DFT results

DFT-r2SCAN predicts that GaSiTe (R-3m) has a volume of 27.6 Å3/atom.

r²SCAN+rVV10 gives Rb3GeSe3 (C2/c) a volume of 33.1 Å3/atom.

r²SCANh predicts that YMoO3 (yttrium molybdenum oxide) (Pnma) has a volume of 12.1 Å3/atom.

vdW-DF-cx gives ZrMoO4 (zirconium molybdenum oxide) (I4_1/amd) a volume of 10.4 Å3/atom.

DFT-r2SCAN predicts that ZrSiTe (P4/nmm) has a volume of 23.3 Å3/atom. In the lab, ZrSiTe (P4/nmm) shows a volume of 21.66 Å³/atom (295 K, diffraction).

DFT-r2SCAN predicts that Ca3Ni2Ga9 intermetallic (Immm) has a volume of 17.7 Å3/atom.

DFT-r2SCAN gives Ba3Ga4O9 (R-3m) a volume of 12.7 Å3/atom.

r²SCAN+rVV10 gives Zn3BeS4 (zinc beryllium sulfide) (P-43m) a volume of 18.0 Å3/atom.

r²SCAN+rVV10 predicts that emplectite (BiCuS2) has a volume of 21.6 Å3/atom. When BiCuS2 (Pnma) is measured, the volume is 21.85 Å³/atom (diffraction).

DFT-r2SCAN gives bcc Fe a volume of 11.7 Å3/atom. As measured, it has a volume of 11.73 Å³/atom (diffraction).

r²SCAN+rVV10 predicts that AgCu3In4Te8 (silver copper indium telluride) (P1) has a volume of 30.7 Å3/atom.

DFT-r2SCAN predicts that orthorhombic YMnO3 has a volume of 11.3 Å3/atom. In experiments on YMnO3 (P63cm), the volume is 12.52 Å³/atom (200 K, diffraction).

r²SCAN+rVV10 predicts that Na3MoCl6 (P-31c) has a volume of 24.2 Å3/atom. In experiments on it, the volume is 25.05 Å³/atom (293 K, diffraction).

DFT-r2SCAN gives Ti3GeN (Cmcm) a volume of 13.4 Å3/atom.

DFT-r2SCAN gives MgAlH5 (C2221) a volume of 8.9 Å3/atom.

DFT-r2SCAN gives InSiSe3 (R-3) a volume of 26.2 Å3/atom.

r²SCAN+rVV10 predicts that MgHg intermetallic (Pm-3m) has a volume of 20.2 Å3/atom. As measured, MgHg (Pm-3m) has a volume of 20.35 Å³/atom (diffraction).

r²SCAN+rVV10 predicts that KSbO3 (Fd-3m) has a volume of 14.3 Å3/atom. Measurements on KSbO3 (R-3) find a volume of 15.11 Å³/atom (diffraction).

HSEsol predicts that Mg16Sn16SbAs16P15 (C2) has a volume of 26.0 Å3/atom.

DFT (LDA) gives CsCl-type YRh a volume of 18.8 Å3/atom. Experiment gives it a volume of 19.77 Å³/atom (diffraction).

r²SCAN+rVV10 gives Tl3InS2 (thallium indium sulfide) (C2/m) a volume of 28.6 Å3/atom.

DFT-r2SCAN predicts that Zn5Te4Se (P3m1) has a volume of 27.4 Å3/atom.

revTPSS predicts that Ti4CrC5 (R-3m) has a volume of 9.7 Å3/atom.

DFT-r2SCAN predicts that Hf4Ir2In5 intermetallic (P2/m) has a volume of 20.9 Å3/atom.